Simulation summary

Crystal & Space group & System & Functional & Remark & Mean atomic volume [Å^3/atom] & observed \\
\hline
trigonal La2PBr2 & P-3m1 & - & rev-vdW-DF2 & - & 31.2 & - \\
orthorhombic Cu2ZnGaTe4 & Ama2 & - & r2SCAN & - & 27.0 & - \\
cubic Cr3Au & Pm-3n & - & r2SCAN & - & 12.8 & - \\
cubic TeF6 & Im-3m & under an applied pressure of 6 GPa & LDA & - & 14.1 & - \\
RuCu & Pm-3m & - & MS-B86bl & - & 12.5 & - \\
tetragonal SnPb4S2Te3 & I4mm & biaxially strained by -0.8% in the (001) plane & PET-OMAD-S (machine-learned potential) & - & 29.6 & - \\
BaNiPb2 & Cmcm & +1% uniaxial strain along [100] & PET-MAD-S 1.6 (machine-learned potential) & - & 28.5 & - \\
tetragonal SrRh2SiGe & I4mm & - & PBEsol & - & 18.0 & - \\
trigonal CsAlAsH & P3m1 & biaxially strained by +1.6% in the (0001) plane & PBEsol & - & 24.5 & - \\
triclinic C16H4Br4N4 & P-1 & - & r²SCAN+D4 & - & 13.6 & - \\
In4Ga3AlAs8 & P-4m2 & +3% uniaxial strain along [110] & MACE-MPA-0 (machine-learned potential) & - & 26.8 & - \\
C3H5AuIN & P21/m & - & SevenNet-l3i5+D3(BJ) (machine-learned potential) & doubtful: it relaxed to a cell whose proportions differ from the given one's by over 8% & 13.1 & - \\
hexagonal CsEuTe2 & P63/mmc & -1.2% uniaxial strain parallel to [0001] & r2SCAN & - & 42.5 & - \\
trigonal Cs2LiCrH6 & P-3m1 & - & WC & - & 16.3 & - \\
tetragonal TaW2Mo5 & I4/mmm & - & r2SCAN & - & 15.9 & - \\
rhombohedral Ti2Mo2C3 & R-3m & - & HSE06 & - & 11.3 & - \\
monoclinic ordered Zr0.5Ti0.5S2 & P2/m & biaxially strained by -3% in the (100) plane & HSE06+D3 & - & 20.2 & - \\
PtSbS & P213 & - & WC & - & 19.8 & - \\
Rb2InBiBr6 & R3 & - & r2SCAN & - & 40.2 & - \\
trigonal Nb3MoAl2B2 & P3m1 & - & PBEsol & - & 14.6 & - \\
hexagonal CoNi2InSb & P-6m2 & -0.75% uniaxial strain parallel to [1-100] & MACE-MPA-0 (machine-learned potential) & - & 15.6 & - \\
YC2 & C2/m & - & PBEsol & - & 12.9 & YC2 (I4/mmm): volume 13.95 Å³/atom (diffraction) \\
orthorhombic MnB & Cmcm & biaxially strained by +0.8% in the (010) plane & PBEsol & - & 8.1 & unstrained MnB (Pnma): volume 8.59 Å³/atom (300 K, diffraction) \\
monoclinic K2AlGaSe4 & C2 & C2 site ordering, fraction of unlike pairs = 100% & HSE06 & - & 31.1 & - \\
hexagonal BaPdP & P63/mmc & - & AM05 & - & 23.6 & - \\
monoclinic Te2SeSO8 & Cm & - & r2SCAN & - & 15.2 & - \\
monoclinic Pb2Sn2HgS5 & Cm & biaxially strained by +1% in the (001) plane & r2SCAN & - & 26.2 & - \\
orthorhombic ScCoAlGa & Cmc21 & - & PET-OMat-S (machine-learned potential) & - & 15.7 & - \\
SbNO & I212121 & - & LDA & doubtful: it relaxed to a cell whose proportions differ from the given one's by over 8% & 19.1 & - \\
perovskite LaLuO3 & - & biaxially strained by -1.2% in the (100) plane & r2SCAN & - & 14.5 & - \\
monoclinic In5BAs6 & Pm & biaxially strained by +1% in the (001) plane & r2SCAN & - & 26.1 & - \\
L12-ordered Fe3Pt & - & - & r2SCAN & - & 13.1 & volume 14.49 Å³/atom (diffraction) \\